First-principles data

- BaSnF4, sheet: HSE06@PBE calculated widest gap in the density of states around EF 5.009 eV, calculated energy of the lowest unoccupied state relative to the highest occupied state 5.009 eV
- BC₂N (No. 17), neutral Nᵢ defect, biaxial ε∥ = -0.8% on (010), 64 atoms/cell: GGA-PBE calculated widest gap in the density of states around EF 1.047 eV, calculated energy of the lowest unoccupied state relative to the highest occupied state 1.047 eV [measured: undoped BC2N (phase not stated): band gap 2.0 eV]
- ordered AlSeCl₀.₅Br₀.₅ (No. 25), Te_{Br} defect, 1 in every 4, with -1.2% equibiaxial strain parallel to (001) in the ordered crystal's frame: HSE calculated widest gap in the density of states around EF 1.227 eV, calculated energy of the lowest unoccupied state relative to the highest occupied state 0.000 eV, total spin magnetic moment of the cell 0.999 μ_B, largest atomic spin magnetic moment 0.480 μ_B
- Rb₂MoO₄ (No. 2): RPBE calculated widest gap in the density of states around EF 4.409 eV, calculated energy of the lowest unoccupied state relative to the highest occupied state 4.409 eV
- PbGeSTe (No. 160): GGA-PBE calculated widest gap in the density of states around EF 0.454 eV, calculated energy of the lowest unoccupied state relative to the highest occupied state 0.454 eV
- ordered GeS₀.₅Se₀.₅, free-standing 2D crystal: HSE calculated widest gap in the density of states around EF 1.554 eV, calculated energy of the lowest unoccupied state relative to the highest occupied state 1.554 eV
- K₄ZnP₂ (No. 166), with +1% equibiaxial strain applied parallel to (0001): r²SCAN calculated widest gap in the density of states around EF 1.355 eV, calculated energy of the lowest unoccupied state relative to the highest occupied state 1.355 eV
- Li₂HfWO₆ (No. 146), Pb_{Li} defect (3-fold site), 1 out of 8: AM05 calculated widest gap in the density of states around EF 2.061 eV, calculated energy of the lowest unoccupied state relative to the highest occupied state 0.000 eV
- LaYO₃ (No. 164), Sr_{La} defect, 1 out of 6: HSEsol calculated widest gap in the density of states around EF 4.787 eV, calculated energy of the lowest unoccupied state relative to the highest occupied state 0.000 eV, total spin magnetic moment of the cell 1 μ_B, largest atomic spin magnetic moment 0.192 μ_B
- CdZn3Se3Te (Cm), Sb substituting for Zn (site 1 of 3), 8.33% Sb: revPBE calculated widest gap in the density of states around EF 0.519 eV, calculated energy of the lowest unoccupied state relative to the highest occupied state 0.000 eV
- ordered LiZnAs₀.₂₅P₀.₇₅ (No. 215), Ag_{Zn} defect, 1 out of 8: r²SCAN calculated widest gap in the density of states around EF 1.177 eV, calculated energy of the lowest unoccupied state relative to the highest occupied state 0.000 eV
- Ge2SiN4 (P21/m): HSE calculated widest gap in the density of states around EF 4.341 eV, calculated energy of the lowest unoccupied state relative to the highest occupied state 4.341 eV
- rutile TiO₂, neutral V_{Ti} defect, 24-atom supercell: HSEsol calculated widest gap in the density of states around EF 1.580 eV, calculated energy of the lowest unoccupied state relative to the highest occupied state 1.436 eV, total spin magnetic moment of the cell 4 μ_B, largest atomic spin magnetic moment 0.939 μ_B [measured: undoped TiO2 (rutile, P42/mnm): band gap 3.0 eV (bulk)]
- HfTiO4 (P21), neutral O vacancy (site 1 of 4), 24-atom cell: LDA calculated widest gap in the density of states around EF 2.287 eV, calculated energy of the lowest unoccupied state relative to the highest occupied state 0.265 eV [measured: HfTiO4 (orthorhombic, Pbcn): optical gap 3.42 eV (film, annealed, indirect allowed transition, XPS Hf:Ti 0.38:0.62, optical absorption)]
- rhombohedral BN: HSE calculated widest gap in the density of states around EF 5.407 eV, calculated energy of the lowest unoccupied state relative to the highest occupied state 5.407 eV [measured: optical gap 5.95 eV (3-layer polytype, 8 K, micro-photoluminescence)]
- zinc-blende AlP (F-43m): HSE calculated widest gap in the density of states around EF 2.416 eV, calculated energy of the lowest unoccupied state relative to the highest occupied state 2.416 eV [measured: band gap 2.45 eV (zincblende, 298 K, indirect)]